First-principles data

Task: estimate the HSE06 result for gamma-GeSe (space group P63mc).
Answer: computed widest gap in the density of states around EF 0.279 eV and computed occupied-unoccupied gap 0.279 eV
In the lab, GeSe (P63mc) shows an optical gap of 0.5 eV (nanostructure, doped, 295 K, synchrotron FTIR absorbance).

Q: What does LDA give for the P_S defect in orthorhombic Mg4SSe3 (space group Pmn21) (1 in 4)?
A: The computed widest gap in the density of states around EF is 1.948 eV and the computed occupied-unoccupied gap is 0.229 eV.

Task: estimate the vdW-DF-cx result for sodalite-type Ca4Al6O13.
Answer: computed widest gap in the density of states around EF 4.064 eV and computed occupied-unoccupied gap 4.064 eV

Q: What does HSE06 give for Y6ScInN8 (space group P2/m)?
A: The computed widest gap in the density of states around EF is 1.462 eV and the computed occupied-unoccupied gap is 1.462 eV.

Task: estimate the HSEsol result for the neutral V_F defect (site 3 of 5) in triclinic BaAgF5 (space group P-1) (28-atom cell) (remark: doubtful: a label or description may not fit the structure that was computed).
Answer: computed widest gap in the density of states around EF 3.309 eV, computed occupied-unoccupied gap 1.792 eV and largest single-site spin moment (m_max) 0.619 Bohr magnetons

Task: estimate the PBEsol result for the Zn_Al defect (site 2 of 2) in rhombohedral Ga2AlAs3 (space group R3) (1 in 4).
Answer: computed widest gap in the density of states around EF 0.520 eV and computed occupied-unoccupied gap 0.000 eV

Task: estimate the PBEsol result for the neutral V_S defect (site 2 of 2) in orthorhombic Zn7S3Te4 (space group Imm2) (28-atom cell).
Answer: computed widest gap in the density of states around EF 0.762 eV and computed occupied-unoccupied gap 0.762 eV

Task: estimate the TASK result for monoclinic Nb2O5 (space group C2/m).
Answer: computed widest gap in the density of states around EF 3.538 eV and computed occupied-unoccupied gap 3.538 eV
In the lab, Nb2O5 (phase not stated) shows a band gap of 3.48 eV.

Q: What does SCAN+rVV10 give for monoclinic Cd5HgSe4Te2 (space group Cm)?
A: The computed widest gap in the density of states around EF is 0.344 eV and the computed occupied-unoccupied gap is 0.344 eV.

Task: estimate the HSE06 result for cubic Ca6PtO8 (space group Fm-3m).
Answer: computed widest gap in the density of states around EF 3.571 eV and computed occupied-unoccupied gap 3.571 eV

Task: estimate the PBEsol result for the neutral V_O defect in rhombohedral Cs2Sn2O3 (space group R-3m) (28-atom cell).
Answer: computed widest gap in the density of states around EF 0.226 eV and computed occupied-unoccupied gap 0.226 eV

Q: What does r2SCAN+D4 give for the Bi_Se defect in zincblende MgSe (1 in 27)?
A: The computed widest gap in the density of states around EF is 1.882 eV and the computed occupied-unoccupied gap is 0.000 eV.
As measured, undoped MgSe (zinc blende, F-43m) has a band gap of 4.05 eV (300 K).

Task: estimate the LC-ωPBE result for trigonal HgZn7S8 (space group P3m1).
Answer: computed widest gap in the density of states around EF 7.263 eV and computed occupied-unoccupied gap 7.263 eV

Q: What does TM give for the neutral V_Br defect in tetragonal CsO4Br (space group I41/amd) (24-atom cell)?
A: The computed widest gap in the density of states around EF is 1.820 eV and the computed occupied-unoccupied gap is 0.408 eV.

Task: estimate the HSE06 result for the Lu_Sr defect in orthorhombic Sr2SnO4 (space group Cmce) (1 in 8).
Answer: computed widest gap in the density of states around EF 3.801 eV and computed occupied-unoccupied gap 0.000 eV
Experimentally, undoped Sr2SnO4 (Cmce) has an optical gap of 4.6 eV (roughly, at an unstated temperature, by optical absorption).

Q: What does r2SCANh give for the Rh_Ag defect in tetragonal AgInS2 (1 in 8)?
A: The computed widest gap in the density of states around EF is 0.739 eV, the computed occupied-unoccupied gap is 0.000 eV, the total magnetic moment per cell is 2 Bohr magnetons and the largest single-site spin moment (m_max) is 1.381 Bohr magnetons.
Experimentally, undoped AgInS2 (I-42d) has a band gap of 1.87 eV (300 K).

Q: What does PBEsol give for the neutral V_As defect (site 3 of 3) in trigonal In5AlAs6 (space group P31m) (36-atom cell)?
A: The computed widest gap in the density of states around EF is 0.244 eV and the computed occupied-unoccupied gap is 0.000 eV.

Task: estimate the PBE0-1/3 result for the Lu_Ac defect in rhombohedral AcZnPO (space group R-3m) (1 in 8).
Answer: computed widest gap in the density of states around EF 3.051 eV and computed occupied-unoccupied gap 3.051 eV

Task: estimate the HSE06 result for the neutral V_O defect (site 1 of 2) in rhombohedral RuAgBi2O6 (space group R3) (30-atom cell).
Answer: computed widest gap in the density of states around EF 0.799 eV, computed occupied-unoccupied gap 0.799 eV, total magnetic moment per cell 7 Bohr magnetons and largest single-site spin moment (m_max) 1.730 Bohr magnetons

Task: estimate the HISS result for the neutral V_O defect (site 1 of 4) in monoclinic LiSb3O8 (space group P21/c) (48-atom cell).
Answer: computed widest gap in the density of states around EF 3.085 eV and computed occupied-unoccupied gap 3.085 eV

Task: estimate the rVV10 result for the Br_Cl defect (site 2 of 2) in triclinic Ti2HgCl4 (space group P-1) (1 in 16).
Answer: computed widest gap in the density of states around EF 0.227 eV and computed occupied-unoccupied gap 0.227 eV

Task: estimate the HSE06 result for Pb substituting for Ga (site 2 of 3) in InGa3Al4P8 (space group P1) (1 in 6).
Answer: computed widest gap in the density of states around EF 1.168 eV and computed occupied-unoccupied gap 0.000 eV

Task: estimate the WC result for the neutral V_Si defect (site 1 of 3) in tetragonal Si7C (space group I-42m) (32-atom cell).
Answer: computed widest gap in the density of states around EF 0.227 eV and computed occupied-unoccupied gap 0.000 eV

Q: What does HSE06 give for Nb substituting for Ti in Zr2TiSiO8 (space group Cmm2) (1 in 4)?
A: The computed widest gap in the density of states around EF is 1.963 eV, the computed occupied-unoccupied gap is 1.715 eV, the total magnetic moment per cell is 1 Bohr magnetons and the largest single-site spin moment (m_max) is 0.461 Bohr magnetons.